First-principles data

## HfCl₄ (space group P2/c, no. 13), under uniaxial strain of -1% in the [100] direction
PBE+D3(BJ) results
ε_s: 5.7

## hafnon (HfSiO₄), [110]–[001] shear strain: +1.5%
PBEsol results
ε_s: 11.8
measured: unstrained HfSiO4 (I41/amd): static permittivity = 9.71 (powder, LCR meter at 1 MHz)

## vacancy-ordered double perovskite Cs2PdCl6 (space group Fm-3m)
PBE results
ε_s: 6.0

## 2H-AlP, under uniaxial strain of +3% in the [11-20] direction
PBEsol results
ε_s: 10.8
measured: unstrained AlP (F-43m): static permittivity = 9.83

## KSrCO3F (space group P-6m2), +1.5% uniaxial strain along [0001], other dimensions held
r2SCAN results
ε_s: 10.3

## OsPAs (space group Pmn2₁, no. 31), pressurized to 8 GPa
PBE results
remark: doubtful
ε_s: 30.3

## Mo₂Se₃Te (space group P3m1, no. 156), (0001) plane strained biaxially by -0.75%
PBE+D3(BJ) results
remark: doubtful
ε_s: 16.4

## w-BN (space group P63mc), +3% biaxial strain in the (0001) plane, other dimensions held
PBEsol results
ε_s: 7.1
measured: unstrained BN (phase not stated): static permittivity = 4.2 (ceramic, 298 K)

## Na₃ClI₂ (space group P-3m1, no. 164), +3% biaxial strain parallel to (0001), zero out-of-plane strain
PBE results
ε_s: 10.8

## SiC (space group P3m1, no. 156), (10-10) plane strained biaxially by -2.4%
PBEsol results
ε_s: 10.4
measured: unstrained SiC (hexagonal, P63mc): static permittivity = 10 (300 K)

## Ba₂SnTiO₆ (space group Amm2, no. 38), keeping the Pb₂SnTiO₆ lattice
PBE results
ε_s: 21.5

## Hf₃SnO₈ (space group P-43m, no. 215)
PBEsol results
remark: doubtful
ε_s: 33.6
measured: Hf3SnO8 (alloy, Pbcn): static permittivity = 13 (dielectric measurement)

## LiBr (space group P6₃/mmc, no. 194), (10-10) plane strained biaxially by -3%
PBE results
ε_s: 11.9
measured: unstrained LiBr (Fm-3m): static permittivity = 13.2 (table mostly at 300 K)

## GaAl₄As₅ (space group Imm2, no. 44), under uniaxial strain of +1% in the [001] direction
LDA results
ε_s: 12.2

## Ca₂H₂ClBr (space group P4mm, no. 99), (001) plane strained biaxially by -3%
PBE+D3(BJ) results
ε_s: 7.9

## CsCl-type NaI
LDA results
ε_s: 21.7
measured: NaI (NaCl structure, Fm-3m): static permittivity = 7.28 (288 K, at 1 MHz)

## cotunnite-type MgH₂
r2SCAN results
ε_s: 24.6

## LiBeAs (space group P6₃/mmc, no. 194), keeping the LiBeSb lattice
PBE results
ε_s: 42.8

## Al₃BN₄ (space group Cmc2₁, no. 36)
r2SCAN results
ε_s: 9.3

## GaAlN₂ (space group R3m, no. 160), under uniaxial strain of -1.5% in the [11-20] direction
PBEsol results
ε_s: 9.2

## Hf₃Si₃N₈ (space group R3, no. 146)
PBEsol results
ε_s: 19.1

## cubic SrF2 (space group Fm-3m), at 8 GPa
PBE+D4 results
ε_s: 5.9
measured: SrF2 (fluorite, Fm-3m) at ambient pressure: static permittivity = 6.3 (200 K)

## HfZrO₄ (space group P-4m2, no. 115), (001) plane strained biaxially by -0.75%
PBE results
ε_s: 80.1
measured: Hf0.5Zr0.5O2 (alloy, mixed orthorhombic/tetragonal): static permittivity = 36 (298 K, 10 nm ALD film, oxygen-rich (10 s ozone dose), 1 kHz, zero bias, small-signal capacitance)

## hexagonal La₂O₃, (0001) plane strained biaxially by +2%
PBE results
remark: doubtful: the differences between the cells may be largely numerical noise or rounding
ε_s: 36.8
measured: unstrained La2O3 (hexagonal, P-3m1): static permittivity = 30

## Si₂N₂O (space group Cmc2₁, no. 36), +2.4% uniaxial deformation along [100], cell otherwise fixed
LDA results
ε_s: 6.2
measured: unstrained Si2N2O (orthorhombic, Cmc21): static permittivity = 6.1 (ceramic, sintered with Li2O additive)

## Al₅GaN₆ (space group P31m, no. 157), under uniaxial strain of -1.5% in the [0001] direction
PBEsol results
ε_s: 8.8

## wurtzite ZnSe
PBEsol results
remark: doubtful
ε_s: 10.0
measured: ZnSe (F-43m): static permittivity = 9.2 (300 K)

## B6O (space group R-3m), +1.6% uniaxial strain along [1-100], other dimensions held
PBEsol results
ε_s: 6.5

## YLuO3 (space group P3m1), +3.6% biaxial strain in the (0001) plane
PBE results
ε_s: 26.0

## rutile TiO2 (space group P42/mnm)
PBEsol results
remark: doubtful
ε_s: 441.2
measured: static permittivity = 114 (rutile, powder state)

## Se (space group P3₁21, no. 152), (0001) plane strained biaxially by +1.5%
PBE+D3(BJ) results
remark: doubtful
ε_s: 22.4
measured: unstrained Se (trigonal, P3121): static permittivity = 8.5

## MgS (space group P3m1, no. 156)
r2SCAN results
ε_s: 6.3
measured: MgS (rock salt, Fm-3m): static permittivity = 11